DFT results

Calculations on Ga2 N1 Sb1 [P3m1] with SevenNet-l3i5 (machine-learned potential) yield a volume of 18.5 Å³/atom.

Calculations on Al3 Cu12 Ti1 [Fmm2] with PBEsol yield a volume of 12.1 Å³/atom.

With MACE-MPA-0 (machine-learned potential), we obtain for Eu1 Ge3 Pt1 [I4mm] a volume of 20.7 Å³/atom. In the lab, it shows a volume of 20.05 Å³/atom (293 K, diffraction).

Calculations on Ag1 Cr2 O8 Sc1 [I-4m2] (at 12 GPa) with HSE06 yield a volume of 11.4 Å³/atom.

With HSE06, we obtain for Al2 Ba3 Ga1 Ir3 Sr3 [Cm] (-0.8% uniaxial strain along [010]) a volume of 35.0 Å³/atom.

Calculations on Ag1 As1 N1 P1 [C2] (C2 order with 50% unlike pairs) with r2SCAN yield a volume of 17.0 Å³/atom.

With r2SCAN+rVV10, we obtain for TiCo2Al5 [P2/m] a volume of 13.6 Å³/atom.

Calculations on Ge1 Mn2 Si1 Y1 [I4mm] with LDA yield a volume of 15.1 Å³/atom.

Calculations on RuFe2Al3 [P4/mmm] with SevenNet-l3i5 (machine-learned potential) yield a volume of 12.3 Å³/atom.

With PBEsol, we obtain for Co3 Cu3 Fe2 [P-4m2] (-1% uniaxial strain along [110]) a volume of 10.9 Å³/atom.

Calculations on Au2 Co2 O6 Te1 [C2/m] (+3% biaxial strain in the (010) plane) with CHGNet 0.3.0 (machine-learned potential) yield a volume of 14.8 Å³/atom.

Calculations on Ti3ZnIn2 [P4/mmm] with LDA yield a volume of 16.7 Å³/atom.

Calculations on C18H4I4N4S4 [P-1] (at 2 GPa) with rVV10 (remark: doubtful: the cell isn't fully relaxed) yield a volume of 14.2 Å³/atom.

Calculations on Br1 C3 N1 [P21/m] (at 2 GPa) with rev-vdW-DF2 yield a volume of 16.1 Å³/atom.

With PET-OMat-S (machine-learned potential), we obtain for Ag1 Au3 Ni8 [P-6m2] a volume of 13.4 Å³/atom.

With HSE06, we obtain for silver indium telluride [I-42d] (-0.5% biaxial strain in the (100) plane) a volume of 34.1 Å³/atom. Experimentally, unstrained AgInTe2 (I-42d) has a volume of 33.02 Å³/atom (diffraction).